{"compound": "TiLi2Al", "space_group": "Fm-3m", "method": "MACE-MPA-0 (machine-learned potential)", "formation energy [eV per atom]": 0.09}
{"compound": "beta-PdCu", "system": "+3% biaxial strain in (110), no Poisson relaxation", "method": "DFT-PBEsol", "phonon-limited resistivity at 300 K [μΩ cm]": 5.4, "measured": "unstrained PdCu (Pm-3m): resistivity = 5.48 μΩ cm (polycrystal, 295 K, resistometry)"}
{"compound": "cubic MgAgBi", "space_group": "F4̄3m", "method": "PET-OMAD-S (machine-learned potential)", "formation energy [eV per atom]": -0.15}
{"compound": "chalcopyrite LiGaTe₂", "system": "under 1 GPa", "method": "PET-OMAD-S (machine-learned potential)", "volume [Å³ per atom]": 28.4}
{"compound": "tetragonal Li₂CN₂", "space_group": "I4/mmm", "method": "DFT-PBEsol", "bulk modulus [GPa]": 52}
{"compound": "rocksalt CaTe", "space_group": "Fm3̄m", "method": "DFT-PBE", "shear modulus (Hill average) [GPa]": 23.83, "Young's modulus (Hill average) [GPa]": 58.99, "elastic constant C11 [GPa]": 83.69, "elastic constant C12 [GPa]": 14.41, "elastic constant C44 [GPa]": 18.47}
{"compound": "SrAlSiH", "space_group": "P3m1", "method": "PBE0@PBE", "calculated smallest direct gap [eV]": 2.365}
{"compound": "trigonal La₂S₃", "space_group": "P3̄m1", "method": "PET-OMAD-S (machine-learned potential)", "remark": "without LO-TO splitting", "highest zone-center phonon [cm⁻¹]": 234}
{"compound": "zincblende BP", "system": "-4.5% biaxial strain in (111), no Poisson relaxation", "method": "PBEsol+D3(BJ)", "electron effective mass [electron masses]": 0.34, "measured": "unstrained BP (zincblende, F-43m): electron mass = 0.67 m_e (300 K)"}
{"compound": "tetragonal TaCo₂Al", "space_group": "P4/mmm", "method": "DFT-PBEsol", "elastic constant C13 [GPa]": 162.9, "elastic constant C33 [GPa]": 328.7, "elastic constant C44 [GPa]": 125.5, "Drude plasma energy (mean over directions) [eV]": 5.233, "Drude plasma energy (in the basal plane) [eV]": 5.043, "Drude plasma energy (along c) [eV]": 5.594}
{"compound": "ceria (CeO₂)", "system": "-2% uniaxial deformation along [111]", "method": "DFT-PBEsol", "volume [Å³ per atom]": 13.0, "measured": "unstrained CeO2 (Fm-3m): volume = 13.20 Å³/atom (diffraction)"}
{"compound": "half-Heusler HfPtGe", "space_group": "F-43m", "method": "DFT-PBE", "hole mass (harmonic mean over directions) [m_e]": 0.323}